Calculated properties

Crystal  Space group  System  Method  Remark  Result  measured
HfTaAlC  P-3m1  -  PET-OMat-S (machine-learned potential)  without LO-TO splitting  highest zone-center phonon 640 cm⁻¹  -
TaNbC2  Pmma, no. 51  -  GGA-PBE  -  density of states within about 0.2 eV of the Fermi level 0.431 states/eV per atom  -
Ni2GeSi  Pmc2_1, no. 26  +4.5% shear strain between [010] and [001]  GGA-PBEsol  -  density of states within about 0.2 eV of the Fermi level 0.308 states/eV per atom  -
InGaAlSb3  P3m1, no. 156  -  GGA-PBEsol  without LO-TO splitting  highest zone-center phonon 313 cm⁻¹  -
PbCr2Nb2O9  Cmc2_1, no. 36  -  PBE+U  -  largest spin moment on one atom 2.980 μB  -
cubic barium zirconate  -  +1.2% uniaxial strain along [111]  revPBE  -  theoretical smallest direct gap 3.295 eV  unstrained BaZrO3 (cubic perovskite, Pm-3m): smallest direct gap = 4.89 eV (UV-visible transmittance)
Ni2MnGa  Fm-3m, no. 225  -  RPBE  -  volume 13 Å³ per atom  -
YCdInO4  R3m, no. 160  on the lattice of ScCdInO4  LDA  -  theoretical smallest direct gap 1.397 eV  -